Calculated properties

hexagonal CeCuGe (P63/mmc), +1.6% biaxial strain in the (0001) plane by AM05 -> density of states within about 0.2 eV of the Fermi level 2.752 states/eV per atom, spin polarisation near the Fermi level 72.11 %, largest spin moment on one atom 0.642 μB, energy relative to the unstrained cell 3.685 meV/atom, mean in-plane stress, positive in tension 1.973 GPa; vs experiment: unstrained CeCuGe (P63/mmc): ordered moment = 1.11 μB (for Ce, 1.5 K, neutron powder diffraction)
hexagonal Pd6Ge2Si (P-62m) by WC -> density of states within about 0.2 eV of the Fermi level 0.227 states/eV per atom
Mg2Zn3Al (R-3m), -1.6% biaxial strain in the (0001) plane by N12 -> density of states within about 0.2 eV of the Fermi level 0.324 states/eV per atom, mean in-plane stress, positive in tension -1.650 GPa
orthorhombic TaWAl (Fmm2) by DFT-LDA -> density of states within about 0.2 eV of the Fermi level 0.456 states/eV per atom
tetragonal ScRh2Si2 (I4/mmm), on the lattice of ScCu2Si2 by DFT (r2SCAN) -> density of states within about 0.2 eV of the Fermi level 0.371 states/eV per atom, Drude plasma energy (mean over directions) 4.847 eV, Drude plasma energy (in the basal plane) 4.072 eV, Drude plasma energy (along c) 6.108 eV, resistivity times mean free path, ρλ (mean over directions) 13.80 10⁻¹⁶ Ω m², resistivity times mean free path, ρλ (in the basal plane) 18.29 10⁻¹⁶ Ω m²
NiAs-type niobium monosulfide (P63/mmc), +1.5% biaxial strain in the (10-10) plane by vdW-DF3-opt1 -> density of states within about 0.2 eV of the Fermi level 0.690 states/eV per atom, mean Fermi velocity 5.033 10⁵ m/s, energy relative to the unstrained cell 5.940 meV/atom, mean in-plane stress, positive in tension 4.329 GPa
hexagonal Ru7Pt (P-6m2) by hybrid DFT (HSE06) -> density of states within about 0.2 eV of the Fermi level 0.688 states/eV per atom
trigonal Ge3Si2C (P3m1), -1% biaxial strain in the (10-10) plane by GFN1-xTB (tight binding) -> density of states within about 0.2 eV of the Fermi level 0.130 states/eV per atom, energy relative to the unstrained cell 0.633 meV/atom, mean in-plane stress, positive in tension -0.391 GPa